DFT results

antifluorite dipotassium selenide (Fm-3m), +3% biaxial strain in the (001) plane, other dimensions held
functional: GW (G0W0 from PBE)
calculated smallest valence-to-conduction band gap at the same k-point: 3.736 eV

GeSi2 (P-3m1), -1.2% uniaxial strain along [1-100]
functional: PBEsol
calculated smallest valence-to-conduction band gap at the same k-point: 1.146 eV

HfGeTi2O8 (Pmm2)
functional: r2SCAN0
calculated smallest valence-to-conduction band gap at the same k-point: 4.998 eV

AlNaTe2 (I4/mcm)
functional: PBEsol
calculated smallest valence-to-conduction band gap at the same k-point: 1.236 eV

Ag5Cl4F (I4/mmm), +3% biaxial strain in the (100) plane
functional: HSE06@PBE
calculated smallest valence-to-conduction band gap at the same k-point: 2.552 eV

Ba2O6ScTa (Amm2)
functional: r2SCAN
calculated smallest valence-to-conduction band gap at the same k-point: 2.114 eV
expt.: Ba2O6ScTa (Fm-3m): band gap 4.66 eV (powder, diffuse reflectance)

As3GaIn2 (P3m1)
functional: HSE06
calculated smallest valence-to-conduction band gap at the same k-point: 0.347 eV

Ge2O8SiSn (Cmm2)
functional: HSEsol
calculated smallest valence-to-conduction band gap at the same k-point: 3.616 eV

ideal beta-cristobalite germanium oxide, +2% biaxial strain in the (110) plane, other dimensions held
functional: HSE06@PBE
calculated smallest valence-to-conduction band gap at the same k-point: 3.736 eV
expt.: unstrained GeO2 (rutile, P42/mnm): band gap 4.68 eV (10 K, optical absorption)

AlGaInN3 (P3m1), +2.25% biaxial strain in the (0001) plane, other dimensions held
functional: PBEsol
calculated smallest valence-to-conduction band gap at the same k-point: 0.554 eV

BIn2N3 (P63mc)
functional: r2SCAN
calculated smallest valence-to-conduction band gap at the same k-point: 0.685 eV

Al5As2PSb2 (R3m), on the lattice of Ga5PAs2Sb2
functional: PBEsol
calculated smallest valence-to-conduction band gap at the same k-point: 0.571 eV

2H-copper scandium oxide
functional: GW (G0W0 from PBEsol)
calculated smallest valence-to-conduction band gap at the same k-point: 3.514 eV
expt.: CuScO2 (3-layer polytype, R-3m): optical gap 3.88 eV (powder, UV-vis absorption spectra)

Al3AsP2 (P3m1)
functional: GW (G0W0 from PBE)
calculated smallest valence-to-conduction band gap at the same k-point: 3.274 eV

SnGeO4 (Cmmm), +1.5% uniaxial strain along [100]
functional: GW (G0W0 from PBEsol)
calculated smallest valence-to-conduction band gap at the same k-point: 2.002 eV

BaBiH8La (C2)
functional: PBEsol+D3(BJ)
calculated smallest valence-to-conduction band gap at the same k-point: 1.350 eV

GeN4Si2 (Pm)
functional: HSE06@PBE
calculated smallest valence-to-conduction band gap at the same k-point: 5.470 eV

BiCl6K2Rb (Fm-3m), at 1.5 GPa
functional: LDA
calculated smallest valence-to-conduction band gap at the same k-point: 3.746 eV

GeSi9 (Cm)
functional: optB88-vdW
calculated smallest valence-to-conduction band gap at the same k-point: 1.027 eV

CO4Sn (C2)
functional: PBE
calculated smallest valence-to-conduction band gap at the same k-point: 2.284 eV

YInN2 (P4/nmm), on the lattice of ScInN2
functional: WC
calculated smallest valence-to-conduction band gap at the same k-point: 0.446 eV

w-boron nitride (P63mc)
functional: GW (G0W0 from PBE)
calculated smallest valence-to-conduction band gap at the same k-point: 10.23 eV
expt.: BN (hexagonal (layered), P63/mmc): smallest direct gap 6.42 eV (film, 300 K, photocurrent excitation spectroscopy)

Ge2Sc2Te5 (P-3m1), -2.4% biaxial strain in the (0001) plane
functional: LDA
calculated smallest valence-to-conduction band gap at the same k-point: 0.617 eV

lanthanum aluminum oxide (P3m1)
functional: LDA
calculated smallest valence-to-conduction band gap at the same k-point: 2.793 eV
expt.: LaAlO3 (perovskite, R-3c): band gap 5.6 eV